Simulation summary

Zn3SeTe2 (Imm2) by Stillinger-Weber (force field) (remark: without LO-TO splitting) => maximum zone-center phonon frequency (no LO-TO splitting) 311 cm-1
monoclinic Ba₂SnPbO₆ (#12) by DFT-PBEsol => incompressibility 128 GPa
Rh2Ni2Mg3In (Fmmm), +1.5% biaxial strain in the (100) plane by HSE03 => calculated band gap 0.00 eV
Ba2RuH6 (Fm-3m) by DFT-PBEsol => cell volume per atom 13.9 Å³/atom
tetragonal ordered Sc₀.₂Al₀.₈N (#119), uniaxially strained by -2.25% along [100] by r2SCANh => calculated direct gap Eg,dir 3.689 eV; vs measured: Sc0.2Al0.8N (wurtzite, P63mc): band gap = 5.4 eV (film, optical absorption)
monoclinic magnesium metagermanate (MgGeO₃) (#12) by rigid-ion Morse (force field) => Hill-averaged shear modulus GH 66.73 GPa, Young's modulus (Voigt–Reuss–Hill average) 169.7 GPa, ν_VRH 0.272, isotropic aggregate VP 6.997 km/s, isotropic aggregate VS 3.919 km/s, Debye temperature derived from elastic moduli 582.6 K; vs measured: MgGeO3 (ilmenite structure, R-3): longitudinal speed of sound = 7.97 km/s (polycrystal), transverse speed of sound = 4.21 km/s (polycrystal)
orthorhombic Ta₇W (#65) by DFT-HSE06 => minimum optical phonon frequency ω_min at the Γ point (imaginary modes negative) 95.89 cm-1
monoclinic MgCd₅S₆ (#8), (010) plane strained biaxially by -3.6% by PET-MAD-S 1.6+D3(BJ) (machine-learned potential) => total energy per atom referenced to zero strain 15.86 meV/atom, mean in-plane stress (negative in compression) -2.817 GPa